First-principles data

SbAsTeSe2 [Cm]; LDA; volume per atom 26.0 Å³ per atom
zinc-blende indium(III) phosphide, +0.8% uniaxial strain along [110]; Vashishta (force field); volume per atom 25.3 Å³ per atom; vs experiment: unstrained InP (F-43m): volume 25.03 Å³/atom (diffraction)
Hf3TiO8 [Immm]; PET-OMat-S+D3(BJ) (machine-learned potential); volume per atom 12.0 Å³ per atom
double perovskite MgLa2GeO6, at 5 GPa; HSE06; volume per atom 11.3 Å³ per atom
SrAuSF [P4/nmm]; r²SCAN; volume per atom 18.7 Å³ per atom
TiWRuC [P-6m2]; WC; volume per atom 12.5 Å³ per atom
In2PdClBr3 [Amm2]; LDA; volume per atom 28.9 Å³ per atom
Ir2GaAl [P4/mmm]; r²SCAN+rVV10; volume per atom 13.6 Å³ per atom
HgSe (mercuric selenide) [P3_221]; LDA; volume per atom 24.1 Å³ per atom; vs experiment: HgSe (F-43m): volume 28.15 Å³/atom (diffraction)
Z-phase TaCrN [P4/nmm], +0.5% biaxial strain in the (100) plane; MACE-MPA-0 (machine-learned potential); volume per atom 11.2 Å³ per atom
CaPdAg4 [F-43m], -0.5% biaxial strain in the (111) plane; r²SCAN; volume per atom 19.1 Å³ per atom
KSnH [Ama2]; AM05; volume per atom 27.8 Å³ per atom